monoclinic Al₂GaInSb₄ (space group Cm, monoclinic) was studied in mBEEF, where its atomic volume equals 30.6 Å3/atom.
Within DFT (PBEsol), trigonal NbSi₃C₄ (space group P3m1, trigonal) is found to have an atomic volume of 11.2 Å3/atom.
monoclinic Ga₂AlW₆C₃ (space group Cm, monoclinic) was studied in SG4, where its atomic volume equals 12.9 Å3/atom.
Within PET-OMAD-S (machine-learned potential), Pb2MgSe3 (space group P-3m1) is found to have an atomic volume of 25.7 Å3/atom.
rhombohedral Al4C3 (space group R-3m) was studied in DFT-LDA, where its atomic volume equals 11.3 Å3/atom. Experiment gives it a volume of 11.42 Å³/atom (diffraction).
In2SSeTe (space group Cm) was studied in r2SCAN meta-GGA, where its atomic volume equals 31.6 Å3/atom.
Within DFT (PBEsol), orthorhombic BeCdSSe (space group Pmn2₁, orthorhombic) is found to have an atomic volume of 20.4 Å3/atom.
tetragonal Cu₂NbTiSi₄ (space group P4mm, tetragonal) was studied in optPBE-vdW, where its atomic volume equals 14.2 Å3/atom.
rhombohedral Ag₆N₂O₆SeS (space group R3, rhombohedral) was studied in r2SCAN meta-GGA, where its atomic volume equals 14.5 Å3/atom.
monoclinic Sn₃CSi₆ (space group Cm, monoclinic) was studied in r2SCAN meta-GGA, where its atomic volume equals 21.7 Å3/atom.
orthorhombic ordered Cs₀.₇₅K₀.₂₅H (space group Cmmm, orthorhombic) was studied in DFT-LDA, where its atomic volume equals 27.2 Å3/atom.
Within r2SCAN meta-GGA, tetragonal ordered Sc₀.₅Al₀.₅N (space group I4₁/amd, tetragonal) (pressurized to 12 GPa) is found to have an atomic volume of 9.5 Å3/atom.